Computed values

- α-cristobalite SiO$_2$, (001) plane strained biaxially by +1%: HSE06 a-axis lattice constant 5.127 Å, cell length c 7.131 Å, ρ$_{calc}$ 2.129 g cm⁻³, mean NN distance 1.608 Å, minimum first-shell distance around O 1.608 Å, longest O–X distance (X = first-shell neighbor) 1.608 Å; vs measured: unstrained SiO2 (P41212): a = 4.978, c = 6.948 Å (diffraction); unstrained SiO2 (low cristobalite, P41212): density 2.3 g/cm³ (296 K)
- Zr$_2$Ir (I4/mcm, no. 140): r2SCAN a-axis lattice constant 6.504 Å, cell length c 5.779 Å, ρ$_{calc}$ 10.18 g cm⁻³, mean NN distance 2.805 Å, minimum first-shell distance around Zr 2.805 Å, longest Zr–X distance (X = first-shell neighbor) 3.668 Å; vs measured: a = 6.51 Å (polycrystal, powder X-ray diffraction)
- NbSi2 (Cmcm), +1.2% biaxial strain in the (001) plane: r2SCAN a-axis lattice constant 3.584 Å, unit-cell parameter b 14.43 Å, cell length c 3.543 Å, ρ$_{calc}$ 5.403 g cm⁻³, mean NN distance 2.524 Å, minimum first-shell distance around Nb 2.640 Å; vs measured: unstrained NbSi2 (C40, P6222): density 5.66 g/cm³
- ScIn$_2$AlN$_4$ (R3m, no. 160), (0001) plane strained biaxially by +1%: PBEsol a-axis lattice constant 3.191 Å, cell length c 30.73 Å, ρ$_{calc}$ 6.575 g cm⁻³, mean NN distance 2.219 Å, minimum first-shell distance around Sc 2.226 Å, longest Sc–X distance (X = first-shell neighbor) 2.237 Å